DFT results

Formula & Symmetry & Method & Result & experiment \\
\hline
WZnN₂ & P6₃mc & HSE & calculated lowest direct bandgap 1.90 eV; calculated density 10.97 g/cm³; E_compound − E_competing phases 4 meV atom⁻¹ & - \\
MgIn2S4 & P-3m1 & HSE & calculated lowest direct bandgap 2.03 eV & - \\
ZnBa₂S₃ & Pnma & HSE & calculated lowest direct bandgap 2.95 eV & band gap 3.18 eV (powder, optical absorption spectrum) \\
LuSeBr & Pmmn & r2SCAN+D4 & calculated lowest direct bandgap 2.64 eV & - \\
Sn₂In₇Cu₃S₁₆ & Pmm2 & HSE & calculated lowest direct bandgap 1.35 eV & - \\
YLuO₂Cl₂ & P4mm & HSE & calculated lowest direct bandgap 6.38 eV & - \\
RuOsGe3 & P-4c2 & HSE & calculated lowest direct bandgap 0.99 eV; calculated E_gap with SO coupling 0.99 eV & - \\
vacancy-ordered double perovskite Rb₂TeCl₆ & Fm3̄m & HSE & calculated lowest direct bandgap 3.47 eV & - \\
BaPtS2 & P4/mbm & HSE & calculated lowest direct bandgap 2.53 eV & - \\
NaMgP & P4/nmm & HSE & calculated lowest direct bandgap 2.43 eV & - \\
MgSnO3 & R3c & HSE & calculated lowest direct bandgap 4.32 eV & - \\
NaPH₂S₄ & P2₁ & r2SCAN+rVV10 & calculated lowest direct bandgap 3.34 eV & - \\